Simulation summary

compound; space group; system; theory; remark; result; measured
cubic CoAl3; Pm-3m, No. 221; substitutional lead on the aluminum site (Pb_Al), 1 in 24; DFT-PBE; doubtful: it includes the strain energy of another functional's geometry; substitution energy 2.9 eV; -
tetragonal InGaN2(110) surface; I-42d, No. 122; 3.4 Å film; DFT-PBEsol; -; electron affinity χ 4.0 eV; -
orthorhombic SiGe(001) surface; Pnma, No. 62; 3.4 Å film, hydrogen-capped; DFT-PBE; -; E_surf with the bulk solid and H2 molecules as reference states 0.186 J m⁻²; -
HfO2; Pca21; (010) surface, 10.1 Å film; HSE06@PBE; -; electron affinity χ 3.0 eV; HfO2 (phase not stated): electron affinity 2.7 eV
TiGeSi; C2/c; (001) surface, 10.9 Å film; MACE-MPA-0 (machine-learned potential); -; surface energy per unit area 1.5 J m⁻²; -
WZ AlAs(10-10) surface; -; 13.9 Å film; HSE06@PBE; -; ionization potential 5.7 eV; AlAs (F-43m): ionisation energy 6 eV
Ta; Im-3m; (001) surface, 10.0 Å film; DFT-PBE; -; surface energy per unit area 2.5 J m⁻²; Ta (Im-3m): mean surface energy 2.5 J/m² (solid at melting point)
rhombohedral In5P2AsSb2(11-20) surface; R3m, No. 160; 8.7 Å film; DFT (r2SCAN); -; ionization potential 5.1 eV; -
hexagonal BN; P-6m2, No. 187; isolated sheet, 4 layers; HSE06@PBE; -; calculated energy gap 5.7 eV; BN (P-6m2): optical gap 6.1 eV (film, 1 layer, 10 K, deep-UV reflectance and photoluminescence)
rhombohedral B6P; R-3m, No. 166; -; DFT (r2SCAN); -; formation energy per atom -0.3 eV/atom; "formation enthalpy -129.7 kJ/mol (298 K, from white phosphorus; uncertainty up to 25 kcal/mol; assumed Debye temperature used, vapour equilibrium)"
hexagonal W3AlC2; P6_3/mmc, No. 194; substitutional chromium on the tungsten site (Cr_W) (3-fold site), 16.7% Cr; DFT (r2SCAN); -; density of states N(E) averaged over approximately EF ± 0.4 eV 0.650 states/eV per atom; -
TiVSi4; P2/c; (001) surface, 8.1 Å film; PET-OMat-S (machine-learned potential); -; surface energy per unit area 2.3 J m⁻²; -
rhombohedral Hg2AsI(11-20) surface; R3m, No. 160; 8.9 Å film; DFT (LDA); -; surface energy per unit area 0.2 J m⁻²; -
orthorhombic RuV2WO10; Pmn2_1, No. 31; -; r2SCAN+rVV10; -; cell volume per atom 15 Å³ per atom; -
triclinic Sc6YGaN8; P-1, No. 2; -; DFT (r2SCAN); -; mean separation ⟨d⟩ between gallium and its 6 closest neighbors 2.262 Å; -
trigonal HfSnS2Se2; P3m1, No. 156; substitutional indium on the tin site (In_Sn), 1 in 4; rev-vdW-DF2; -; "unit-cell parameter a 3.713 Å; c lattice constant 12.26 Å; mean dopant-site bond length (CN = 6) 2.735 Å; volume change per atom -0.089 %"; -